pentaniobium trisilicide (Nb5Si3) (I4/mcm, tetragonal) was studied in r2SCAN, where its cell volume per atom equals 16.0 Å^3/atom. When Nb5Si3 (I4/mcm) is measured, the volume is 16.03 Å³/atom (diffraction).
Within r2SCAN, magnesium molybdate (MgMoO4) (C2/m, monoclinic) is found to have a static εr of 4.4.
Within r2SCAN, Ti2Ta (P6/mmm, hexagonal) is found to have a maximum local magnetic moment of 0.74 Bohr magnetons, a spontaneous magnetization of 0.00 T, a magnitude of the spin polarisation P at the Fermi energy of 0.00 % and an energy of the lowest non-ferromagnetic order relative to the ferromagnetic state of -32 meV per magnetic atom.
Within r2SCAN, CoNi3Si8 (I4/mmm, tetragonal) is found to have a calculated density of 4.99 g/cc, a formation energy ΔEcp relative to the most competing phases of -6 meV atom⁻¹, an E_coh of 5.07 eV atom⁻¹ and a density of states at the Fermi level of 0.12 per eV per atom.